| Crystal | Space group | System | Method | Remark | Result | observed |
|---|---|---|---|---|---|---|
| wurtzite AlSb | - | (0001) in-plane biaxial strain of +2.25% | HSE06@PBE | - | calculated band gap 1.21 eV | unstrained AlSb (F-43m): band gap 1.58 eV (indirect) |
| Na2CoMnO4 | P-3m1 | - | SevenNet-0 (machine-learned potential) | without LO-TO splitting | highest zone-center phonon 473 cm-1 | - |
| BrRe3Se2Te2 | - | nanosheet, under an in-plane biaxial strain of +1% | DFT-PBEsol | - | electron affinity 5.03 eV | - |
| Cs3NbO9Ta2 | P-3m1 | - | SevenNet-l3i5 (machine-learned potential) | - | formation energy -2.31 eV/atom | - |
| HgLi2Mg | Fm-3m | - | DFT-PBE | - | density 5.508 g/cm³; mean distance to the nearest neighbour 2.859 Å; lattice constant a 6.603 Å; mean distance from the Hg site to its 8 nearest neighbours 2.859 Å | - |
| TaZr | Pm-3m | - | DFT-PBE | - | density of states within about 0.2 eV of the Fermi level 1.852 states/eV per atom; mean Fermi velocity 4.404 10⁵ m/s | - |
| B2NP | P-3m1 | - | rev-vdW-DF2 | - | volume 7.8 Å³/atom | - |
| Ba2O6TiZr | P4/mmm | (001) in-plane biaxial strain of +2% | DFT-PBE | doubtful | energy relative to the unstrained cell 10.17 meV/atom | - |
| CLi4SrTe | R3m | at 9 GPa | PET-OMat-S (machine-learned potential) | - | lowest optical phonon at the zone centre (negative if imaginary) 89.16 cm⁻¹ | - |
| Cr3CuO8Sc | P63mc | - | PBE+U | - | volume 11.1 Å³/atom | - |
| AlGaP2 | P3m1 | -0.75% uniaxial deformation along [11-20] | DFT-PBE | - | lattice constant a 3.883 Å; lattice constant c 12.79 Å; density 3.171 g/cm³; mean distance to the nearest neighbour 2.375 Å; shortest distance from Al to its first shell of neighbours 2.373 Å; longest distance from Al to its first shell of neighbours 2.390 Å | - |
| PbSSeSn | Pmm2 | shear strain of +3% between the [010] and [100] directions | DFT-PBEsol | - | energy relative to the unstrained cell 1.210 meV/atom; shear stress 0.490 GPa | - |
| Cu4Pt | R-3m | +1.5% biaxial (0001) strain at constant perpendicular cell length | WC | - | calculated band gap 0.00 eV | - |
| In4S2SeTe | Pm | - | rSCAN | - | calculated smallest direct gap 1.500 eV | - |
| BiSb3Te6 | - | sheet, +0.5% biaxial strain in its plane | LAK | - | electron affinity 4.05 eV | - |
| Li3Sb | Fm-3m | +2.4% biaxial strain in the (111) plane | B3LYP | - | calculated smallest direct gap 3.052 eV | Li3Sb (Fm-3m): smallest direct gap 3.1 eV (film, optical) |
| LiO2W | R-3m | - | DFT-PBEsol | - | volume 8.9 Å³/atom | - |
| Al2AsBi2In | Cm | - | PET-MAD-S 1.6 (machine-learned potential) | - | shear modulus (Hill average) 26.05 GPa; Young's modulus (Hill average) 66.11 GPa; Poisson's ratio (Hill average) 0.269; longitudinal speed of sound in a polycrystal 3.710 km/s; transverse speed of sound in a polycrystal 2.087 km/s; elastic Debye temperature 221.0 K | - |
| BrCs2I | P4/mmm | - | DFT-PBE | - | bulk modulus 11 GPa | - |
| PbSe2Te2Zn3 | Cm | (010) in-plane biaxial strain of +1.2% | DFT-PBEsol | - | calculated smallest direct gap 1.128 eV | - |
| wurtzite InSb | - | - | DFT-PBE | without LO-TO splitting | highest zone-center phonon 168 cm-1 | InSb (zinc blende, F-43m): highest zone-centre phonon 180 cm⁻¹ (Raman spectroscopy) |
| h-BN-type MgO | - | +2.25% uniaxial deformation along [0001] | MACE-MPA-0 (machine-learned potential) | - | volume 11.4 Å³/atom | unstrained MgO (Fm-3m): volume 9.35 Å³/atom (300 K, diffraction) |
| CoFe4Ni5 | P4/mmm | - | PET-OMat-S (machine-learned potential) | - | elastic constant C44 122.3 GPa; Poisson's ratio (Hill average) 0.288; longitudinal speed of sound in a polycrystal 5.790 km/s; transverse speed of sound in a polycrystal 3.157 km/s; elastic Debye temperature 469.7 K | - |
| CoNi2GeAl2 | P4mm | -1.2% uniaxial strain along [110] | DFT-PBE | - | lattice constant a 2.890 Å; lattice constant c 8.742 Å; density 6.889 g/cm³; mean distance to the nearest neighbour 2.484 Å; shortest distance from Ni to its first shell of neighbours 2.492 Å; longest distance from Ni to its first shell of neighbours 2.945 Å | - |
| O6Pb2SnTi | I4/m | - | DFT-PBE | - | formation energy -1.87 eV/atom | - |
| InN2Sc | R-3m | - | PET-OMAD-S+D3(BJ) (machine-learned potential) | without LO-TO splitting | highest zone-center phonon 591 cm-1 | - |
| N3TiZr2 | P21/m | (010) in-plane biaxial strain of +2% | SevenNet-0 (machine-learned potential) | - | energy relative to the unstrained cell 10.60 meV/atom; mean in-plane stress, positive in tension 7.208 GPa | - |
| CuO2Sn | P4mm | - | PBE+D3(BJ) | - | density 5.894 g/cm³; mean distance to the nearest neighbour 2.034 Å; lattice constant a 3.858 Å; lattice constant c 4.056 Å; mean distance from the Cu site to its 4 nearest neighbours 1.959 Å | - |
| Cu2SSe3SnZn | Cm | - | DFT-PBEsol | - | lattice constant a 7.882 Å; lattice constant b 7.930 Å; lattice constant c 6.840 Å; density 5.507 g/cm³; mean distance to the nearest neighbour 2.346 Å; β of the conventional cell 125.1 ° | - |
| CuRh2O4 | Fd-3m | +0.75% uniaxial strain along [110] | AM05 | - | largest spin moment on one atom 0.139 μB | CuRh2O4 (I41/amd): ordered moment 0.56 μB (for Cu, reduced by quantum fluctuations, at 4 K, by neutron diffraction, on a powder) |
| S2Sn | Fd-3m | - | PBE+D3 | - | formation energy -0.42 eV/atom | S2Sn (P-3m1): formation enthalpy -153.5 kJ/mol (298 K) |
| Ca3F8Mg | Cmmm | (010) in-plane biaxial strain of -1% | DFT-PBEsol | - | volume 12.4 Å³/atom | - |